AlCu2Mn Heusler alloy (space group No. 225), neutral antisite Cu on the Mn sublattice (Cu_Mn), cell size N_atoms = 32 | DFT-PBEsol | average nearest-neighbor outward relaxation at the defect site -0.010 Å | maximum displacement of a host atom from its unrelaxed position 0.010 Å
IrCu2Al4 (space group Cmmm) | DFT (r2SCAN) | cell parameter a 6.083 Å | lattice parameter b 8.090 Å | length of lattice vector c 4.075 Å
UCe3B3C5 (space group No. 25) | SevenNet-0 (machine-learned potential) | elastic-constant Debye temperature TD 395.8 K
wurtzite CdS (space group P63mc) | DFT-PBEsol | atomic volume 25 Å3/atom [measured: volume 25.12 Å³/atom (diffraction)]
silver antimony sulfide (AgSbS2) (space group No. 13), (100) facet, thickness t = 9.8 Å | MS1 | electron affinity χ 4.0 eV
B2 MnNi, substitutional W on the Mn site (W_Mn), substituted fraction x = 1/16 | r²SCAN+rVV10 | near-Fermi-level density of states (DOS, window half-width ≈ 0.4 eV) 0.588 states/eV per atom | DOS spin polarization near EF -48.60 % | net magnetic moment of the simulation cell (spin only) 72.42 μ_B | maximum site-projected spin moment 3.861 μ_B
TcCs2FCl5 (space group No. 107) | DFT (r2SCAN) (remark: doubtful: the average over energy may be far from the value at the Fermi level itself, and can even change the other way) | near-Fermi-level density of states (DOS, window half-width ≈ 0.4 eV) 0.900 states/eV per atom
Sn3CSi12 (space group Fmm2) | DFT-PBEsol | atomic volume 21 Å3/atom
(10-10)-oriented HfScP2 surface (space group No. 166), thickness t = 10.6 Å | hybrid DFT (HSE06) | E_vac − EF 4.1 eV
SrCaPd4Sn2 (space group P-6m2), Ba substituting for Ca, 1 in 4 | WC (remark: doubtful: it includes the strain energy of another functional's geometry) | substitutional energy 0.6 eV
B2 VRu (space group Pm-3m), (110) surface, 12.6 Å film | WC | calculated bandgap energy 0.0 eV [measured: bulk VRu (CsCl type, Pm-3m): band gap 0 eV (a metal, no gap)]
PdAu2In (space group I-4m2), (100) surface, 10.3 Å film | PET-OMAD-S (machine-learned potential) | surface energy σ 1.2 J/m²
TiHf2NbO8 (space group Cmmm) | DFT (r2SCAN) | calculated maximum bandgap in the neighbourhood of the Fermi energy 2.463 eV | calculated HOMO-LUMO gap 0.274 eV
PtRhScY (space group No. 99), neutral Pt vacancy (V_Pt), cell size N_atoms = 32 | DFT (r2SCAN) | near-Fermi-level density of states (DOS, window half-width ≈ 0.4 eV) 0.503 states/eV per atom
(110)-oriented CoRu2Sc3 surface (space group No. 123), thickness t = 8.9 Å | DFT (r2SCAN) | average nearest-neighbor distance ⟨dNN⟩ 2.651 Å | slab thickness between the outermost nuclei 6.669 Å | shortest interatomic distance 2.549 Å
Mo12SnPb3 (space group Fm-3) | DFT-PBEsol | atomic volume 17 Å3/atom
aluminium sulfide (Al2S3) (space group No. 36) | r²SCAN+rVV10 | hole effective mass (harmonic mean over directions) 1.023 m0
(101)-oriented TaMgN2 surface (space group No. 141), thickness t = 3.8 Å | r²SCAN+SOC | electron affinity χ 3.0 eV
Nb5Se4 (space group I4/m) | SG4 (remark: doubtful: it includes the strain energy of another functional's geometry) | ΔEf -0.8 eV per atom
Pt2Ni5Al7 (space group P2/m) | DFT-PBEsol | near-Fermi-level density of states (DOS, window half-width ≈ 0.4 eV) 0.399 states/eV per atom
CdPb5Se6 (space group No. 12) | MACE-MPA-0 (machine-learned potential) | isotropic shear modulus μ (Hill approximation) 19.45 GPa | Young's modulus (Voigt–Reuss–Hill average) 50.70 GPa | ν (Hill average) 0.303 | longitudinal wave speed cL in a polycrystal 2.987 km s⁻¹ | transverse wave speed cT in a polycrystalline solid 1.587 km s⁻¹ | elastic-constant Debye temperature TD 171.7 K
Nb3Au2 (space group I4/mmm), Li substituting for Au, 1 in 10 | SOGGA | near-Fermi-level density of states (DOS, window half-width ≈ 0.4 eV) 0.657 states/eV per atom
Sb4Te3 (space group No. 166), substitutional S on the Te site (S_Te) (3-fold site), 3.7% S-doped | B3LYP (remark: doubtful) | calculated maximum bandgap in the neighbourhood of the Fermi energy 0.654 eV | calculated HOMO-LUMO gap 0.654 eV
AlZnCa6 (space group No. 12), neutral Ca vacancy (V_Ca) (13-fold site), cell size N_atoms = 32 | WC | near-Fermi-level density of states (DOS, window half-width ≈ 0.4 eV) 0.874 states/eV per atom